Formula	Space group	lab value	Theory	Remark	Result
Cu2MgSnTe4	I-42m	-	HSE06+D3	-	calculated direct band gap 1.09 eV; calculated E_g^SOC 0.85 eV; calculated density 5.67 g/cm³; decomposition energy (negative if stable) 43 meV/atom
alpha-silver orthovanadate	-	-	HSE06	-	calculated direct band gap 2.64 eV; calculated density 5.91 g/cm³; decomposition energy (negative if stable) -37 meV/atom
AuGeAs	C2	-	HSE06	-	calculated direct band gap 0.83 eV
Ti3O3N2	Cmcm	-	HSE06	-	calculated direct band gap 2.85 eV
Hg2BeTe3	Imm2	-	HSE06	-	calculated direct band gap 0.99 eV
Ba7B4S13	C2/c	-	HSE06	-	calculated direct band gap 3.41 eV; calculated E_g^SOC 3.38 eV
zinc metavanadate	C2/m	smallest direct gap = 2.6 eV (powder, diffuse reflectance); ZnV2O6 (C2): density = 4350 kg/m³	HSE06	-	calculated direct band gap 4.15 eV; calculated density 3.75 g/cm³; decomposition energy (negative if stable) 16 meV/atom
CdIn2F4	I4/mmm	-	HSE06	-	calculated direct band gap 1.98 eV
Ca5Sn2As6	Pbam	-	HSE06	-	calculated direct band gap 0.91 eV; calculated E_g^SOC 0.80 eV
AlV3O9	C2/c	-	HSE06	-	calculated direct band gap 3.90 eV
magnesium metaphosphate	C2/c	MgP2O6 (amorphous): density = 2.43 g/cm³ (melt-quenched glass)	HSE06	-	calculated direct band gap 7.89 eV; calculated density 2.95 g/cm³; decomposition energy (negative if stable) -33 meV/atom
CuIn3Sb2Te2	Cm	-	HSE06	-	calculated direct band gap 0.51 eV
SrSn2O3	Pcca	-	HSE06	-	calculated direct band gap 3.00 eV
ordered Hg0.5Zn0.5O	R-3m	-	r²SCANh	-	calculated direct band gap 2.07 eV; calculated density 9.25 g/cm³; decomposition energy (negative if stable) 67 meV/atom
MgGeTeO6	P-31c	-	HSE06	-	calculated direct band gap 4.83 eV; calculated E_g^SOC 4.73 eV
MgSnF4	C2	-	HSE06+D3	-	calculated direct band gap 4.56 eV; calculated E_g^SOC 4.49 eV; calculated density 4.36 g/cm³; decomposition energy (negative if stable) 46 meV/atom
Ca2Mg2As3	C2/m	-	HSE06	-	calculated direct band gap 1.16 eV; calculated E_g^SOC 1.03 eV
Ag2CdSiTeSe3	Cm	-	HSE06	-	calculated direct band gap 1.26 eV
BaNd2ZnO5	I4/mcm	-	HSE06	4f levels left out	calculated direct band gap 4.72 eV; calculated E_g^SOC 4.46 eV
CdGaSbSe	Pca21	-	HSE06	-	calculated direct band gap 1.17 eV
anti-La2O3-type trimagnesium dinitride	-	Mg3N2 (Ia-3): band gap = 2.8 eV	HSE06	-	calculated direct band gap 2.81 eV
SnSbTe3	R-3	-	HSE06	-	calculated direct band gap 0.29 eV; calculated E_g^SOC 0.11 eV
Gd2O2(CO3)	Cmcm	-	HSE06	-	calculated direct band gap 5.84 eV
BeZnSn2As4	I-4	-	HSEsol	-	calculated direct band gap 1.21 eV; calculated E_g^SOC 1.09 eV; calculated density 5.49 g/cm³; decomposition energy (negative if stable) 6 meV/atom
AgZnGaS3	I-42d	-	HSE06+D3	-	calculated direct band gap 2.49 eV; calculated E_g^SOC 2.48 eV; calculated density 4.63 g/cm³; decomposition energy (negative if stable) 15 meV/atom
Ba(IO3)2·H2O	C2/c	-	HSE06	-	calculated direct band gap 5.21 eV
bismuth orthoborate	P2_1/c	-	HSE06+D3	-	calculated direct band gap 4.47 eV; calculated E_g^SOC 3.99 eV; calculated density 6.94 g/cm³; decomposition energy (negative if stable) 16 meV/atom
ScIn3S6	R3	-	HSE06	-	calculated direct band gap 2.43 eV; calculated E_g^SOC 2.30 eV
CaFePH	P4/nmm	-	HSE06	-	calculated direct band gap 1.14 eV
α-PbO2-type SnO2	Pbcn	SnO2 (P42/mnm): density = 7 g/cm³ (288 to 298 K); SnO2 (Pbcn): band gap = 3.74 eV (film, optical transmission)	r²SCANh	-	calculated direct band gap 3.09 eV; calculated density 7.11 g/cm³; decomposition energy (negative if stable) 17 meV/atom
CdAlSbSe	Pmn2_1	-	HSE06	-	calculated direct band gap 1.42 eV; calculated E_g^SOC 1.33 eV
half-Heusler YNiBi	F-43m	-	HSE06	-	calculated direct band gap 1.24 eV